{"compound": "rhombohedral AlIn5As6", "space_group": "R3", "method": "DD-r2SCANH", "computed largest Eg near the Fermi energy [eV]": 0.890, "computed energy gap between occupied and unoccupied states [eV]": 0.890}
{"compound": "monoclinic TaBiBa2O6", "space_group": "C2/m", "system": "Pd_Bi, sublattice concentration 1/4", "method": "PBEsol", "computed largest Eg near the Fermi energy [eV]": 1.496, "computed energy gap between occupied and unoccupied states [eV]": 0.000, "experimental value": "TaBiBa2O6 (R-3): band gap 3.2 eV (film, 40 nm, optical absorption)"}
{"compound": "rocksalt strontium oxide", "method": "DSH", "computed largest Eg near the Fermi energy [eV]": 6.198, "computed energy gap between occupied and unoccupied states [eV]": 6.198, "experimental value": "band gap 5.8 eV"}
{"compound": "wurtz-stannite HgCu2SiSe4", "system": "Ti_Hg, sublattice concentration 1/4", "method": "HISS", "remark": "doubtful", "computed largest Eg near the Fermi energy [eV]": 1.548}
{"compound": "orthorhombic Zn3HgO4", "space_group": "Pmn21", "system": "Bi_Hg, sublattice concentration 1/4", "method": "HSE06", "computed largest Eg near the Fermi energy [eV]": 1.385, "computed energy gap between occupied and unoccupied states [eV]": 0.000}
{"compound": "PbCd3SeTe3", "space_group": "Pmm2", "method": "r2SCAN", "computed largest Eg near the Fermi energy [eV]": 1.386, "computed energy gap between occupied and unoccupied states [eV]": 1.386}
{"compound": "monoclinic AlGaO3", "space_group": "Cm", "method": "HSE06", "computed largest Eg near the Fermi energy [eV]": 4.788, "computed energy gap between occupied and unoccupied states [eV]": 4.788, "experimental value": "AlGaO3 (alloy, R-3c): band gap 6.45 eV (film, XPS energy-loss onset)"}
{"compound": "perovskite cadmium metastannate", "method": "LDA", "computed largest Eg near the Fermi energy [eV]": 0.801, "computed energy gap between occupied and unoccupied states [eV]": 0.801, "experimental value": "optical gap 3.0 eV (at an unstated temperature)"}
{"compound": "tetragonal Ru2Ge3", "method": "HSE06", "computed largest Eg near the Fermi energy [eV]": 0.779, "computed energy gap between occupied and unoccupied states [eV]": 0.779, "experimental value": "band gap 0.34 eV (tetragonal high-temperature phase, high-temperature phase, gap derived from resistivity, resistivity vs temperature)"}
{"compound": "Al7P2As5", "space_group": "Imm2", "system": "neutral P-on-As antisite (site 1 of 3), 28-atom cell", "method": "rMS-RPBEl", "computed largest Eg near the Fermi energy [eV]": 1.633, "computed energy gap between occupied and unoccupied states [eV]": 1.633}
{"compound": "trigonal Al2GaPSb2", "space_group": "P3m1", "system": "S_P (next to 3 Al and 1 Ga), sublattice concentration 1/6", "method": "CAM-B3LYP", "computed largest Eg near the Fermi energy [eV]": 0.650, "computed energy gap between occupied and unoccupied states [eV]": 0.000}
{"compound": "thortveitite (scandium pyrosilicate)", "system": "sodium-for-scandium substitution, site fraction 1/6", "method": "MS0", "computed largest Eg near the Fermi energy [eV]": 4.723, "computed energy gap between occupied and unoccupied states [eV]": 0.126}